Computed values

## rhenium hexachloride (ReCl6) [R-3], -3% uniaxial strain along [0001]
rev-vdW-DF2 results
mean atomic volume: 23 Å3/atom

## As1 Cd1 F1 Zn1 [P-6m2], at 6 GPa
PBE results
mean atomic volume: 20 Å3/atom

## CaCoC2O6 [R-3]
PBE+U results
mean atomic volume: 11 Å3/atom

## hafnium zirconium titanium nitride (HfZr3Ti2N6) [Amm2], -3% biaxial strain in the (001) plane
PBEsol results
mean atomic volume: 11 Å3/atom

## Li-Pd-Sn compound LiPd2Sn [Fm-3m]
PBEsol results
mean atomic volume: 15 Å3/atom
experiment: volume = 15.36 Å³/atom (diffraction)

## wurtzite SiGe [P63mc]
GFN1-xTB (tight binding) results
mean atomic volume: 23 Å3/atom

## Cd1 Hg1 S1 Te1 [R3m], at 1 GPa
r2SCAN results
mean atomic volume: 30 Å3/atom

## scandium indium nitride (Sc4InN5) [Immm], -1.5% biaxial strain in the (001) plane
MACE-MPA-0+D3(BJ) (machine-learned potential) results
mean atomic volume: 11 Å3/atom

## molybdenum tin sulfide (Mo3SnS8) [P-6m2]
GFN1-xTB (tight binding) results
remark: doubtful: it relaxed to a cell whose proportions differ from the given one's by over 8%
mean atomic volume: 18 Å3/atom

## Ge3 O8 Si1 [R-3]
rigid-ion Morse (force field) results
mean atomic volume: 9 Å3/atom

## Hf1 S1 Se1 [C2/m]
PBE+D3(BJ) results
mean atomic volume: 23 Å3/atom

## Ge3Si [P-4m2]
GFN1-xTB (tight binding) results
mean atomic volume: 24 Å3/atom

## potassium zinc zirconium oxide (K2ZnZrO4) [F-43m], at 1.5 GPa
PET-MAD-S 1.6 (machine-learned potential) results
mean atomic volume: 21 Å3/atom

## L11 PtCu, at 12 GPa
PBEsol results
mean atomic volume: 13 Å3/atom

## rubidium gold antimonide (Rb3Au3Sb2) [R-3m]
PBE results
mean atomic volume: 35 Å3/atom
experiment: volume = 32.49 Å³/atom (diffraction)

## CuAu-ordered AlGaN2
SevenNet-l3i5 (machine-learned potential) results
mean atomic volume: 11 Å3/atom